At the DFT (PBEsol) level, FeNi₃S₄ (P-43m) (remark: without LO-TO splitting) shows a top zone-centre optical mode of 401 cm⁻¹.
According to PET-OMAD-S (machine-learned potential), Sc3GeTe2 (Immm) (remark: without LO-TO splitting) has a top zone-centre optical mode of 252 cm⁻¹.
According to DFT (PBEsol), Ga₂NP (Pmn2₁) (remark: without LO-TO splitting) has a top zone-centre optical mode of 566 cm⁻¹.
At the SevenNet-l3i5 (machine-learned potential) level, BaMgAl₃ (I-4m2) (uniaxial [100] strain of -1%) (remark: without LO-TO splitting) shows a top zone-centre optical mode of 270 cm⁻¹.
At the hybrid DFT (HSE06) level, BaIrNiCu (R3m) (biaxially strained by +1.6% in the (0001) plane) (remark: without LO-TO splitting) shows a top zone-centre optical mode of 217 cm⁻¹.
According to rVV10, HfTiSe₂Te₂ (P3m1) (biaxially strained by +1% in the (0001) plane) (remark: without LO-TO splitting) has a top zone-centre optical mode of 257 cm⁻¹.
According to SevenNet-l3i5 (machine-learned potential), ZrNi₂B₂ (I4/mmm) (remark: without LO-TO splitting) has a top zone-centre optical mode of 693 cm⁻¹.
In the lab, unstrained ZnS (F-43m) shows a highest zone-centre phonon of 278 cm⁻¹ (at 16 K, by Raman scattering). At the DFT (PBEsol) level, ZnS (P3m1) (biaxially strained by +1% in the (10-10) plane) (remark: without LO-TO splitting) shows a top zone-centre optical mode of 334 cm⁻¹.